Computed values

crystal	symmetry	case	theory	remark	result	expt.
Al2NP	P3m1	neutral O interstitial, under -2% of biaxial strain in the (0001) plane (on the ordered crystal's own axes), 36-atom cell, from the pure elements	DFT-r2SCAN	doubtful: it includes the strain energy of another functional's geometry	defect formation energy -2.1 eV	-
Ba2S3	I41md	(110) surface, 4.2 Å film	DFT-HSE06	-	calculated direct band gap 2.804 eV	-
Nb₂SC MAX phase	-	neutral C-on-S antisite defect, periodic cell with 32 atoms	PW91	-	density of states within about 0.4 eV of the Fermi energy 0.411 states/eV per atom	-
argutite (GeO₂)	-	-	DFT-PBE	-	unit-cell edge length a 4.486 angstrom; cell length c 2.908 angstrom	a = 4.397, c = 2.863 Å (diffraction)